Simulation summary

According to RPBE, GaAu2Ag in No. 216 has an E_form of -0.06 eV/atom.
As measured, NbKO3 (orthorhombic perovskite, Amm2) has a formation enthalpy of -1336 kJ/mol (powder, 298 K, oxide melt solution calorimetry with thermochemical cycle). According to SevenNet-l3i5+D3(BJ) (machine-learned potential), rhombohedral NbKO3 has an E_form of -2.50 eV/atom.
In the lab, TaS2 (hexagonal) shows a formation enthalpy of -354 kJ/mol (298 K). According to r2SCAN meta-GGA, TaS2 in No. 12 (remark: doubtful: it includes the strain energy of another functional's geometry) has an E_form of -1.19 eV/atom.
According to PET-OMat-S (machine-learned potential), WTaCN in No. 156 has an E_form of -0.40 eV/atom.
At the r2SCAN meta-GGA level, VRuSi4 in No. 123 shows an E_form of -0.26 eV/atom.
According to r2SCAN meta-GGA, SnRuSrBaO6 in No. 82 (remark: doubtful: it includes the strain energy of another functional's geometry) has an E_form of -2.21 eV/atom.
According to DFT (PBE), AlGa4Sb5 in No. 82 has an E_form of -0.16 eV/atom.
At the DFT-LDA level, Zn2CuO3 in No. 156 (remark: doubtful: it includes the strain energy of another functional's geometry) shows an E_form of -1.26 eV/atom.
In experiments on BN (P63/mmc), the formation enthalpy is -60.7 kcal/mol (hexagonal, 298 K, combustion calorimetry). According to DFT-LDA, h-BN in P63/mmc has an E_form of -1.51 eV/atom.
In the lab, AlYO3 (perovskite, Pnma) shows a formation enthalpy of -1813.4 kJ/mol (298 K). According to DFT (PBEsol), AlYO3 in No. 148 has an E_form of -3.26 eV/atom.
At the DFT (PBE) level, TiAuLi2 in P4/mmm (remark: doubtful: it includes the strain energy of another functional's geometry) shows an E_form of -0.03 eV/atom.
According to MACE-MPA-0 (machine-learned potential), cubic perovskite HfPbO3 (started as Pm-3m) has an E_form of -2.71 eV/atom.
At the rSCAN level, Nb2AlScO8 in No. 8 (remark: doubtful: it includes the strain energy of another functional's geometry) shows an E_form of -3.14 eV/atom.
According to DFT-LDA, Li2Na2SSe in No. 160 has an E_form of -1.26 eV/atom.
According to DFT (PBEsol), Sn2SiGeTe8 in No. 47 has an E_form of 0.19 eV/atom.
At the DFT (PBE) level, PtHfSi in No. 216 shows an E_form of -0.98 eV/atom.
At the r²SCAN+D3(BJ) level, In2AgLiS4 in No. 82 shows an E_form of -0.91 eV/atom.
At the MACE-MPA-0 (machine-learned potential) level, In3O4I in No. 123 shows an E_form of -1.27 eV/atom.
According to DFT-LDA, CuRh in No. 187 has an E_form of 0.12 eV/atom.
At the DFT (PBEsol) level, Al2InScN4 in No. 40 shows an E_form of -1.13 eV/atom.
At the optB88-vdW level, Ti2WHfO8 in No. 65 (remark: doubtful: it includes the strain energy of another functional's geometry) shows an E_form of -3.24 eV/atom.
According to PW91, SnY2CuS6 in No. 187 (remark: doubtful: it includes the strain energy of another functional's geometry) has an E_form of -1.05 eV/atom.
At the DFT (PBE) level, Au6CoSi in No. 123 (remark: doubtful: it includes the strain energy of another functional's geometry) shows an E_form of 0.28 eV/atom.
At the DFT (PBE) level, Co4B3 in C2/c shows an E_form of -0.27 eV/atom.